formula  symmetry  case  method  remark  result  measured
SrIn2I4  C2/m  Te_I defect (3-fold site), site fraction 1/20  DFT-HSE06  -  computed widest band gap in the vicinity of the Fermi level 1.811 eV; total magnetization of the cell 1 μB; highest spin moment of any atom 0.226 μB  -
NiNbGe2  P4/nmm  -  PET-OMat-S (machine-learned potential)  -  atomic volume 15 Å^3/atom  -
trivanadium tetrasulfide  P63/m  Te_S defect (4-fold site), site fraction 1/16  r²SCAN+D3(BJ)-ATM  -  density of states within about 0.4 eV of the Fermi energy 0.522 states/eV per atom  -
Ag5Al3  C2/m  -  DFT-HSE06  doubtful: it includes the strain energy of another functional's geometry  formation energy from the elements -0.1 eV per atom  -
cubic calcium metasilicate perovskite  -  -  QSGW  -  computed widest band gap in the vicinity of the Fermi level 7.691 eV; computed energy gap between occupied and unoccupied states 7.691 eV  -
CaCo2SiP  I4mm  Rh_Co defect, site fraction 1/10  DFT-HSE06  doubtful: it includes the strain energy of another functional's geometry  substitutional energy -1.3 eV  -
TaIr  Pmma  -  LAK  -  density of states within about 0.4 eV of the Fermi energy 0.706 states/eV per atom  -
MgCd4Se5(100) slab  I-4  film 14.4 angstroms in thickness  PET-OMat-S (machine-learned potential)  -  E_surf 0.5 J/m2  -
WIr8  I4/mmm  -  PET-MAD-S 1.6 (machine-learned potential)  without LO-TO splitting  maximum zone-center phonon frequency (no LO-TO splitting) 187 cm^-1  -
Cd6HgS5Se2  R3m  neutral V_S defect (site 4 of 5), 42-atom cell, chemical potentials of the pure elements  DFT (LDA)  doubtful: it includes the strain energy of another functional's geometry  formation energy 3.2 eV  -
NbAuAl(11-20) slab  P-6m2  film 10.9 angstroms in thickness  DFT-r2SCAN  -  E_surf 1.8 J/m2  -
Yb3Pd4  R-3  neutral He_i defect, 28-atom supercell  BEEF-vdW  -  density of states within about 0.4 eV of the Fermi energy 0.344 states/eV per atom  -
In2GeTe6(100) slab  C2/c  film 12.4 angstroms in thickness  N12-SX  -  computed band gap Eg 0.6 eV  -
Ir3InAl2  P4/mmm  Si_In defect, site fraction 1/4  DFT (LDA)  doubtful  density of states within about 0.4 eV of the Fermi energy 0.246 states/eV per atom  -
CaAuCuGe2  I-4m2  (100) surface, 8.5 Å film  DFT (LDA)  doubtful: it includes the strain energy of another functional's geometry  E_surf 1.3 J/m2  -
HfVMnSi2  C2/m  -  DFT-r2SCAN  -  formation energy from the elements -0.4 eV per atom  -
Ba6ZrS8  Fm-3m  P_S defect (5-fold site), site fraction 1/16  DFT-PBEsol  -  computed widest band gap in the vicinity of the Fermi level 1.329 eV; computed energy gap between occupied and unoccupied states 0.000 eV  -
scheelite-type strontium molybdate  -  Y_Mo defect, 25% Y doping  DFT-HSE06  -  unit cell dimension c 12.01 Å; mean distance between the dopant and its 4 nearest neighbours 2.161 Å; ΔV/V (per-atom volumes) 4.348 %  -
Tl3TiOF5  P1  Sb_Ti defect, site fraction 1/4  DFT-HSE06  -  cell parameter a 6.150 Å; unit-cell edge length b 6.366 Å; unit cell dimension c 6.710 Å; mean distance between the dopant and its 6 nearest neighbours 2.073 Å; ΔV/V (per-atom volumes) 2.542 %  -
RbCaCl3  P4/mbm  (101) surface, 6.5 Å film  PET-MAD-S 1.6 (machine-learned potential)  -  E_surf 0.3 J/m2  -
Sc5ZrN6  C2/m  -  DFT (LDA)  -  density of states within about 0.4 eV of the Fermi energy 0.124 states/eV per atom  -
La3RhIn4  Im-3m  -  BEEF-vdW  doubtful: the cell and its end members may not have kept one structure  E_mix (ref. RhIn and LaIn, both Pm-3m) 248.9 meV atom⁻¹  -
fluorite-type AuGa2(111) slab  -  film 14.0 angstroms in thickness  DFT-r2SCAN  doubtful  WF 4.3 eV  -
Rb2CuTaSe4  P-1  Zn_Cu defect, site fraction 1/4  DFT-PBEsol  doubtful: it relaxed to a cell whose proportions differ from the given one's by over 8%  total magnetization of the cell 1 μB; highest spin moment of any atom 0.192 μB  -
LaScH2I4  C2/m  -  PET-MAD-S 1.6+D3(BJ) (machine-learned potential)  -  bulk modulus K 25 GPa  -
YSc2Cu(110) slab  Cmcm  film 8.5 angstroms in thickness  DFT-r2SCAN  -  mean nearest-neighbour distance 2.652 Å; geometric slab thickness excluding atomic radii 7.219 Å; shortest interatomic contact 2.583 Å  -
BaCuSeF(100) slab  P4/nmm  film 4.2 angstroms in thickness  DFT-HSE06  -  computed band gap Eg 2.0 eV  bulk BaCuSeF (P4/nmm): band gap 3.0 eV (optical measurement)
TiCu5In2  P4/mmm  neutral V_Cu defect (8-fold site), 32-atom supercell  optPBE-vdW  -  density of states within about 0.4 eV of the Fermi energy 0.450 states/eV per atom  -
La4HfAs5  I4  -  HISS  -  computed band gap Eg 0.0 eV  -
molybdenum phosphide  P3m1  Pt_Mo defect, site fraction 1/18  DFT (LDA)  -  density of states within about 0.4 eV of the Fermi energy 0.405 states/eV per atom  -
YCu3O4  Pm-3n  F_O defect, site fraction 1/16  DFT-r2SCAN  -  cell parameter a 5.613 Å; mean distance between the dopant and its 3 nearest neighbours 2.125 Å; ΔV/V (per-atom volumes) 1.180 %  -
Ba2ZnO3  C2/c  C_O defect (site 1 of 4), site fraction 1/12  DFT-PBEsol  -  computed energy gap between occupied and unoccupied states 0.368 eV  -